mBJ run on Hf2TiSiC4 in P3m1 finished: theoretical Eg = 1.50 eV
rVV10 run on H2SeCl in P1, #1, at 2 GPa finished: frequency of the lowest Γ-point optical mode (negative values denote imaginary frequencies) = 40.28 cm-1
HISS+SOC run on Cs2ThSnS4 in P2/m, #10 (remark: doubtful) finished: direction-averaged hole mass mh (harmonic mean) = 0.438 m_0
RS-DDH+SOC run on Ba6S5Te in C2/m, +4.5% shear strain between [001] and [010] finished: theoretical Eg = 3.14 eV
PET-OMat-S (machine-learned potential) run on Na2K2SSe in P4mm, #99 finished: cell volume per atom = 30.5 Å3/atom
PBEsol run on NbCuCo4 in F-43m, #216 finished: formation enthalpy = -0.07 eV/atom
PBEsol run on MgCdSe2 in Cm, #8 finished: theoretical Eg = 1.44 eV
r2SCAN+D3(BJ)-ATM run on TaTiSb in P4/nmm, #129 finished: cell volume per atom = 18.6 Å3/atom
HISS run on magnesium germanium arsenide (MgGeAs2) in Pna21, #33 finished: cell volume per atom = 24.4 Å3/atom
PBEsol run on Cs2ZnSiTe4 in I-42m finished: cell volume per atom = 35.2 Å3/atom
HSE06 run on manganese(II) oxide (MnO) in Cmc21, #36 (remark: doubtful: it relaxed to a cell whose proportions differ from the given one's by over 8%) finished: cell volume per atom = 13.2 Å3/atom; vs expt.: MnO (Fm-3m): volume = 10.97 Å³/atom (diffraction)
r²SCAN run on BeHg3S4 in I-42m (remark: without LO-TO splitting) finished: highest Γ-point phonon frequency = 490 cm-1
PBEsol+DMFT run on MoFe2ScN in P4/mmm, #123, on the lattice of MoFe2GaN finished: maximum long-time d-shell magnetic moment in the paramagnetic phase = 0.991 μ_B, largest instantaneous d-shell magnetic moment = 1.986 μ_B, quasiparticle mass enhancement factor m*/mb = 2.042
MACE-MPA-0 (machine-learned potential) run on SrMgCuZn in R3m, #160 finished: cell volume per atom = 25.0 Å3/atom
HSE06 run on AlZrZn2 in P4/mmm, #123 finished: formation enthalpy = -0.16 eV/atom
LDA run on Hg2Zn4S3Se3 in P3m1 finished: theoretical Eg^dir = 0.484 eV